DFT results

At the evGW0@r2SCAN level, CsLiO8BrCl [R3m] shows a calculated min. direct gap of 7.506 eV and an optical transition energy (median) of 16.27 eV.
At the DFT-PBEsol level, Li2BeSi [F-43m] shows a calculated min. direct gap of 0.977 eV.
At the DFT-PBEsol level, rhombohedral ZnCd3S4 [R-3m, no. 166] (remark: doubtful: the gap is so narrow that the bands may be crossed or inverted) shows a calculated min. direct gap of 0.079 eV.
At the GW (G0W0@PBE) level, cubic selenium hexafluoride [Im-3m, no. 229] (6 GPa) shows a calculated min. direct gap of 9.238 eV.
According to HSE06+D3, orthorhombic carbon disulphide [Cmce, no. 64] has a calculated min. direct gap of 4.252 eV and a harmonic average of the effective mass of holes over crystal directions of 1.618 m_0.
According to HSE06+D3, tetragonal carbon ditelluride [P42/mnm, no. 136] has a calculated min. direct gap of 2.342 eV.
According to DFT-r2SCAN, wurtzite-derived Mg2PN3 (uniaxial strain ε = -1.2% along [010]) has a calculated min. direct gap of 5.074 eV.
At the WC level, LuTaSe4 [P2/c] (at 0.5 GPa) shows a calculated min. direct gap of 0.514 eV.
According to DFT-PBEsol, AgTaO3 [Pm-3m] has a calculated min. direct gap of 2.147 eV.
According to HSEsol, monoclinic W2SrS6 [C2/m, no. 12] has a calculated min. direct gap of 1.435 eV and an optical transition energy (median) of 3.855 eV.
At the rSCAN level, orthorhombic titanium diselenide [Pbcn, no. 60] shows a calculated min. direct gap of 0.277 eV. When TiSe2 (P-3c1) is measured, the band gap is 0.09 eV (film, 3 layers, 10 K, ARPES).
At the DD-PBE0 level, hexagonal WO3 [P6/mmm] (+3.38% shear strain between [1-100] and [0001]) shows a calculated min. direct gap of 2.281 eV. When unstrained WO3 (P21/c) is measured, the smallest direct gap is 3.5 eV (direct optical gap, photoelectrochemical).
At the evGW@r2SCAN level, KrF3 [P21/c] shows a calculated min. direct gap of 8.155 eV.
According to DFT-PBEsol, monoclinic In2Sc2N3F3 [C2, no. 5] has a calculated min. direct gap of 1.965 eV.
According to DFT-PBEsol, rhombohedral NbScCaBaO6 [R3, no. 146] (same cell size and shape as BaSrScNbO6) (remark: doubtful: this method may have relaxed the cell to another structure than the given one) has a calculated min. direct gap of 3.045 eV.
At the GW (G0W0@PBEsol) level, rhombohedral LiF2H [R-3m, no. 166] shows a calculated min. direct gap of 12.69 eV.
According to WC, ScNbO4 [Cmmm] (+1.6% uniaxial strain along [100], other dimensions held) has a calculated min. direct gap of 2.200 eV. In the lab, unstrained ScNbO4 (monoclinic wolframite-type, P2/c) shows a band gap of 4.8 eV (powder, UV-vis diffuse reflectance).
According to vdW-DF2, orthorhombic C2H3P [Cmc21, no. 36] has a calculated min. direct gap of 3.356 eV.
According to GW (G0W0@HSE06), trigonal Zn2MgSSe2 [P3m1, no. 156] has a calculated min. direct gap of 1.815 eV.
According to DFT (LDA), C8H10 [Pbca] (-4.5% biaxial strain in the (100) plane) has a calculated min. direct gap of 5.101 eV.
At the DFT-HSE06 level, rhombohedral Zn3Cd2S3Se2 [R-3m, no. 166] (remark: doubtful) shows a calculated min. direct gap of 0.821 eV.
According to HSE06+D3(BJ), triclinic C14H16Cl2N2O6 [P-1, no. 2] (8 GPa) has a calculated min. direct gap of 2.312 eV.
According to M05, rhombohedral zinc sulphide [R3m, no. 160] (same cell size and shape as ZnSe) has a calculated min. direct gap of 3.424 eV. Experimentally, unstrained ZnS (sphalerite, F-43m) has a band gap of 3.6 eV (at Γ).
According to DFT-HSE06, rhombohedral Al2In3As4Sb [R3m, no. 160] (same cell size and shape as In3Al2P4Sb) has a calculated min. direct gap of 1.219 eV.